Simulation summary

crystal; space group; theory; energy of formation [eV per atom]; experiment
As37B39GeTe; #143; HSE06; -0.07; -
CNScZr; #160; r2SCAN; -1.48; -
NbO8Ti2W; #10; r²SCAN+U; -2.85; -
DyFe4Te4; #65; r2SCAN; -0.29; -
FNdO; #189; r²SCAN+rVV10; -4.02; FNdO (R-3m): formation enthalpy -1202 kJ/mol (powder, 298 K, oxide melt drop solution calorimetry)
Cr2SnO6; P42/mnm; r²SCAN+U; -1.97; -
InNb4Ti2Zr; #99; r²SCAN+rVV10; -0.08; -
orthorhombic PdS2; -; rev-vdW-DF2; -0.32; formation enthalpy -78 kJ/mol (give or take 0.044, at 298 K)